compound	symmetry	method	result	experiment
monoclinic Ba2ZnCl6	#4	r2SCAN+rVV10	net moment 0.00 μB per atom	-
cubic K3BiSe3	#198	r2SCAN+rVV10	volume 32.5 Å³ per atom	volume = 32.79 Å³/atom (100 K, diffraction)
trigonal LaCuZnAs2	#156	r²SCAN	density 6.56 g/cm³; cohesive energy 3.86 eV/atom	-
HfN/HfO2 (1.8 nm)/SiO2 (0.7 nm) gate stack with 1 Al and 1 Sc in the cap plane, 3 vacancies in the oxygen plane and 4 vacancies in the contact plane	-	our DFT code (LDA)	threshold voltage 0.421 V; log10 of the gate leakage -4.49 A/cm²; effective work function 4.63 eV; work of separation 7.99 J/m²	-
cubic Ba2Pd(331)	#225	r2SCAN+rVV10	work function 2.36 eV	-
ThRu3B2	P6/mmm	r²SCAN	energy of formation -0.55 eV per atom	-
Ca–O in AlN	-	VASP (HSE06 on PBE+U geometries)	level above the valence edge 0.7586 eV; log10 of the hole capture coefficient -7.64 cm³/s; radiative electron capture coefficient 2.30 10⁻¹³ cm³/s	-
rhombohedral Ba3Se2F2	#166	r2SCAN+rVV10	density 5.01 g/cm³; energy above competing phases 23 meV/atom; cohesive energy 5.13 eV/atom	-